First-principles data

Compound  Space group  Method  Result  experiment
NaAl(CO3)(OH)2  Imma  hybrid DFT (HSE06)  ε_∞ 2.31; real part of the refractive index 1.52; birefringence 0.123; below-gap reflectance 0.043; optical polarizability 7.07 Å³ per formula unit  refractive index 1.53 (dawsonite)
MoNbFeO6  P42nm, No. 102  r2SCAN+U and HSE06  ε_∞ 6.35; real part of the refractive index 2.52; birefringence 0.003; below-gap reflectance 0.187; optical polarizability 15.7 Å³ per formula unit; frequency of the highest polar LO mode 829 cm⁻¹  -
Ba3(PO4)2 (tribarium phosphate)  R-3m, No. 166  DFT (r2SCAN)  ε_∞ 3.11; ε_0 − ε_∞ 10.6; real part of the refractive index 1.76; birefringence 0.006; below-gap reflectance 0.076; optical polarizability 18.9 Å³ per formula unit  refractive index 1.645 (at 589 nm, greatest principal value)
Ga4Se3S  P63mc  r2SCAN and r2SCAN+rVV10  ε_∞ 6.59; ε_0 − ε_∞ 2.14; real part of the refractive index 2.57; birefringence 0.338; below-gap reflectance 0.193; optical polarizability 29.6 Å³ per formula unit  Ga4Se3S (alloy, P-6m2): refractive index 2.78 (in the basal plane, 300 K, near-normal reflectance)